Simulation summary

Task: estimate the LDA result for empressite (AgTe) (remark: it relaxed far from the starting structure).
Answer: average volume per atom 24 Å³ per atom
As measured, it has a volume of 25.74 Å³/atom (diffraction).